Experiment gives Cu (Fm-3m) a volume of 11.81 Å³/atom (diffraction). dhcp Cu was studied in SevenNet-l3i5 (machine-learned potential), where its volume per atom equals 11.8 Å^3/atom.

ordered Sn₀.₁₂₅Ge₀.₁₂₅Si₀.₇₅ [P4̄2m] was studied in PBEsol, where its volume per atom equals 21.9 Å^3/atom.

Within PBEsol, ordered Mg₀.₅Cd₀.₂₅Zn₀.₂₅S [Cm] is found to have a volume per atom of 22.2 Å^3/atom.

Within optB88-vdW, Ca₅OSe₄ [I4/mmm] (at a pressure of 4 GPa) is found to have a volume per atom of 22.4 Å^3/atom.

In experiments on ZrN (Fm-3m), the volume is 11.99 Å³/atom (diffraction). Within PET-MAD-S 1.6 (machine-learned potential), ZrN [P6₃/mmc] is found to have a volume per atom of 12.0 Å^3/atom.

Experimentally, HfSiO4 (I41/amd) has a volume of 10.73 Å³/atom (diffraction). Within PBE, HfSiO₄ [I4₁md] is found to have a volume per atom of 10.3 Å^3/atom.

GaBP₂ [P4̄m2] (biaxially strained by -1% in the (001) plane) was studied in PBEsol, where its volume per atom equals 15.3 Å^3/atom.

Within r2SCAN, NbZr₃O₈ [Pmmm] is found to have a volume per atom of 10.8 Å^3/atom.

ReRb₂F₆ [P3̄m1] was studied in PBE, where its volume per atom equals 17.9 Å^3/atom.

Pb3Zr2SnO9 [Amm2] was studied in PBE+U, where its volume per atom equals 14.9 Å^3/atom.

TlCsFBr [P4mm] was studied in PBE, where its volume per atom equals 37.9 Å^3/atom.

Within GFN1-xTB (tight binding), ordered W₀.₂₅Mo₀.₇₅S₂ [Imm2] (biaxially strained by -1.5% in the (010) plane) (remark: doubtful: it relaxed to a cell whose proportions differ from the given one's by over 8%) is found to have a volume per atom of 17.1 Å^3/atom.

V₃Ti₃C₂N₄ [C2/m] (biaxially strained by -2.4% in the (001) plane) was studied in PBE, where its volume per atom equals 9.0 Å^3/atom.

ordered Sc₀.₅Al₀.₅N [P4/mmm] (biaxially strained by +2.4% in the (100) plane) was studied in revPBE, where its volume per atom equals 10.7 Å^3/atom.

In the lab, ZrO2 (Pca21) shows a volume of 11.28 Å³/atom (diffraction). ZrO2 [Pca21] was studied in r²SCAN+rVV10, where its volume per atom equals 11.3 Å^3/atom.

When BiF3 (Fm-3m) is measured, the volume is 12.09 Å³/atom (295 K, diffraction). Within PET-OMAD-S (machine-learned potential), BiF₃ [Pm3̄m] is found to have a volume per atom of 23.1 Å^3/atom.